| Compound | Space group | System | Method | Theoretical smallest direct gap [eV] | observed |
|---|---|---|---|---|---|
| MgBi2O6 | P42/mnm | (100) surface, 7.3 Å film | r²SCAN0 | 2.974 | bulk MgBi2O6 (P42/mnm): optical gap = 1.61 eV (diffuse reflectance) |
| orthorhombic HfTiO<sub>4</sub> | Pmma, no. 51 | - | DFT (r2SCAN) | 2.624 | - |
| orthorhombic GeS | Pnma, no. 62 | 2D slab, 2 monolayers | HSE06@PBE | 2.120 | bulk GeS (Pnma): smallest direct gap = 1.7 eV (single crystal, 20 K, photoreflectance) |
| orthorhombic RbAlO<sub>2</sub> (010) surface | Pna2<sub>1</sub>, no. 33 | 11.9 Å thick film | HSE06@PBE | 4.394 | - |
| sinoite (Si<sub>2</sub>N<sub>2</sub>O) | - | (010) face, 5.5 Å thick film | DFT (LDA) | 2.733 | - |
| monoclinic LaLuO<sub>3</sub> | P2<sub>1</sub>/m, no. 11 | - | HSE06@PBE | 5.998 | LaLuO3 (perovskite, Pnma): optical gap = 5.6 eV |
| Bi2SSeTe | R3m | sheet, 3 layers | PBE+D3 | 0.502 | - |
| ScSbSe2Te | R3m | - | DFT (LDA) | 0.598 | - |
| MgO (110) surface | - | 17.9 Å thick film | DFT (PBEsol) | 2.180 | bulk MgO (Fm-3m): band gap = 7.83 eV |
| rhombohedral SnGeSTe (11-20) surface | R3m, no. 160 | 8.3 Å thick film | hybrid DFT (HSE06) | 1.177 | - |
| Ba2YNbO6 | Fm-3m | (110) surface, 6.0 Å film | DFT (PBEsol) | 2.454 | bulk Ba2YNbO6 (Fm-3m): band gap = 3.8 eV (powder, diffuse reflectance) |
| monoclinic AlNbN<sub>2</sub>Br<sub>2</sub> | Pm, no. 6 | - | hybrid DFT (HSE06) | 2.992 | - |
| monoclinic Pb<sub>6</sub>S<sub>5</sub>Se (100) surface | C2/m, no. 12 | 12.8 Å thick film | hybrid DFT (HSE06) | 1.700 | - |
| tetragonal KLaTi<sub>2</sub>O<sub>6</sub> (100) surface | I-42m, no. 121 | 10.9 Å thick film | DFT (r2SCAN) | 2.804 | - |
| In2GaAl3P3As3 | Cm | (010) surface, 18.2 Å film | hybrid DFT (HSE06) | 2.123 | - |
| rock-salt SrTe | Fm-3m | (110) surface, 9.4 Å film | vdW-DF | 2.076 | bulk SrTe (Fm-3m): smallest direct gap = 3.6 eV (optical spectroscopy) |
| ilmenite-type MgTiO<sub>3</sub> (0001) surface | - | 18.7 Å thick film | vdW-DF-cx | 2.082 | bulk MgTiO3 (geikielite, R-3): band gap = 3.7 eV |
| Na2Be2O3 | P21/c | (001) surface, 7.4 Å film | HSE06@PBE | 4.639 | - |
| trigonal ZnSiN<sub>2</sub> (11-20) surface | P3m1, no. 156 | 6.2 Å thick film | RPBE | 1.394 | - |
| In2GaAs2Sb | P3m1 | (11-20) surface, 6.6 Å film | DFT (PBE) | 0.670 | - |
| Cd4HgTe5 | Imm2 | - | DFT (PBE) | 0.229 | Cd4HgTe5 (alloy, F-43m): band gap = 1.05 eV (300 K, optical transmission) |
| InBi | F-43m | (110) surface, 9.5 Å film | DFT (PBEsol) | 0.201 | - |
| trigonal LaYO<sub>3</sub> | P3m1, no. 156 | - | HSE06@PBE | 6.372 | - |
| ScInN2 | P4/mmm | - | revPBE | 0.952 | - |
| tetragonal SiO<sub>2</sub> (100) surface | I4<sub>1</sub>/amd, no. 141 | 3.5 Å thick film | HSE06@PBE | 7.240 | bulk SiO2 (P42/mnm): optical gap = 8.75 eV (single crystal, 290 K, optical absorption threshold) |
| tetragonal Ba<sub>2</sub>HfO<sub>4</sub> (001) surface | I4/mmm, no. 139 | 6.8 Å thick film | HSE06@PBE | 3.986 | - |
| wurtzite ZnO | P63mc | (10-10) surface, 8.5 Å film | HSE06@PBE | 2.627 | bulk ZnO (P63mc): band gap = 3.2 eV (bulk) |
| cubic SnGe (110) surface | F-43m, no. 216 | 11.0 Å thick hydrogen-passivated film | DFT (PBEsol) | 0.297 | - |
| trigonal In<sub>2</sub>SeS | P3m1, no. 156 | 2D slab, 4 monolayers | HSE06@PBE | 1.330 | - |
| trigonal Ge<sub>2</sub>Sb<sub>2</sub>Se<sub>5</sub> | P-3m1, no. 164 | 2D slab, thickness 1 layer | DFT (LDA) | 0.691 | - |
| orthorhombic Ta<sub>2</sub>O<sub>5</sub> (010) surface | Cmmm, no. 65 | 19.4 Å thick film | r²SCAN+rVV10 | 2.417 | bulk Ta2O5 (Amm2): band gap = 4.0 eV (powder, diffuse reflectance) |
| rhombohedral Sc<sub>3</sub>AlN<sub>4</sub> (11-20) surface | R-3m, no. 166 | 6.3 Å thick film | SCAN | 1.853 | - |